* FePd2Cu [P4/mmm], +1.5% uniaxial strain along [001]: MACE-MPA-0 (machine-learned potential) (remark: without LO-TO splitting) highest-frequency Γ mode without LO–TO splitting 220 cm^-1
* Ga$_{2}$B$_{2}$NAs$_{3}$ [Cm]: PET-OMAD-S (machine-learned potential) (remark: without LO-TO splitting) highest-frequency Γ mode without LO–TO splitting 710 cm^-1
* Zr$_{3}$S$_{2}$Se$_{4}$ [R3]: PET-OMat-S+D3(BJ) (machine-learned potential) (remark: without LO-TO splitting) highest-frequency Γ mode without LO–TO splitting 310 cm^-1
* MgScIrNi [F-43m]: PET-OMat-S (machine-learned potential) (remark: without LO-TO splitting) highest-frequency Γ mode without LO–TO splitting 304 cm^-1
* Mg$_{2}$ScCu$_{3}$ [P4/mmm], constrained to the Mg$_{2}$ScPd$_{3}$ lattice: SG4 (remark: without LO-TO splitting) highest-frequency Γ mode without LO–TO splitting 271 cm^-1
* SrCdSi [P6$_{3}$/mmc], constrained to the SrAgSi lattice: DFT (PBEsol) (remark: without LO-TO splitting) highest-frequency Γ mode without LO–TO splitting 329 cm^-1
* B2 CoGa [Pm-3m], +1% biaxial strain in the (111) plane: DFT (PBEsol) (remark: without LO-TO splitting) highest-frequency Γ mode without LO–TO splitting 250 cm^-1
* NbAuAl2 [P4/mmm], -1% biaxial strain in the (100) plane: DFT (PBEsol) (remark: without LO-TO splitting) highest-frequency Γ mode without LO–TO splitting 340 cm^-1
* Y$_{2}$TiIn$_{2}$ [Immm]: DFT (PBEsol) (remark: without LO-TO splitting) highest-frequency Γ mode without LO–TO splitting 226 cm^-1
* purple plague (AuAl2) [Fm-3m], -1% biaxial strain in the (111) plane: EAM (force field) (remark: without LO-TO splitting) highest-frequency Γ mode without LO–TO splitting 197 cm^-1
* CaClI [C2/m]: rVV10 (remark: without LO-TO splitting) highest-frequency Γ mode without LO–TO splitting 237 cm^-1
* alpha-SnS [Pnma]: DFT (PBEsol) (remark: doubtful: it relaxed to a cell whose proportions differ from the given one's by over 8%; without LO-TO splitting) highest-frequency Γ mode without LO–TO splitting 276 cm^-1
* RbNa$_{3}$Te$_{2}$ [P$\bar{3}$m1], constrained to the RbAg$_{3}$Te$_{2}$ lattice: DFT (r2SCAN) (remark: without LO-TO splitting) highest-frequency Γ mode without LO–TO splitting 352 cm^-1
* beta-MgAgSb [P4/nmm]: CHGNet 0.3.0 (machine-learned potential) (remark: without LO-TO splitting) highest-frequency Γ mode without LO–TO splitting 117 cm^-1
* PdIn$_{2}$ [I4/mcm], -1.6% equibiaxial strain in (100): DFT (PBEsol) (remark: without LO-TO splitting) highest-frequency Γ mode without LO–TO splitting 222 cm^-1
* HgYOSe [C2]: DFT (r2SCAN) (remark: doubtful; without LO-TO splitting) highest-frequency Γ mode without LO–TO splitting 534 cm^-1
* LaPd$_{3}$Au$_{2}$ [P6/mmm]: PET-OMat-S (machine-learned potential) (remark: without LO-TO splitting) highest-frequency Γ mode without LO–TO splitting 229 cm^-1
* LaLuV2O8 [I-4m2]: DFT (PBEsol) (remark: without LO-TO splitting) highest-frequency Γ mode without LO–TO splitting 900 cm^-1
* CdZnGeO4 [Pmc21]: hybrid DFT (HSE06) (remark: doubtful: it relaxed to a cell whose proportions differ from the given one's by over 8%; without LO-TO splitting) highest-frequency Γ mode without LO–TO splitting 762 cm^-1
* Br$_{2}$ICl [C2/m], +1.5% equibiaxial strain in (001): rVV10 (remark: doubtful: it relaxed to a cell whose proportions differ from the given one's by over 8%; without LO-TO splitting) highest-frequency Γ mode without LO–TO splitting 239 cm^-1
* HfPt2Ga [P63/mmc]: HSEsol (remark: without LO-TO splitting) highest-frequency Γ mode without LO–TO splitting 233 cm^-1
* GaAl$_{2}$N$_{3}$ [Imm2]: DFT (r2SCAN) (remark: without LO-TO splitting) highest-frequency Γ mode without LO–TO splitting 734 cm^-1
* BP [P4$_{2}$/mnm]: DFT (r2SCAN) (remark: without LO-TO splitting) highest-frequency Γ mode without LO–TO splitting 862 cm^-1 [lab value: BP (zinc blende, F-43m): highest zone-centre phonon = 794 cm⁻¹ (300 K, Raman scattering)]
* infinite-layer CaCuO$_{2}$, +1% equibiaxial strain in (100): DFT (r2SCAN) (remark: without LO-TO splitting) highest-frequency Γ mode without LO–TO splitting 617 cm^-1 [lab value: CaCuO2 (infinite-layer, P4/mmm): highest zone-centre phonon = 573 cm⁻¹ (film, 300 K, infrared reflectivity)]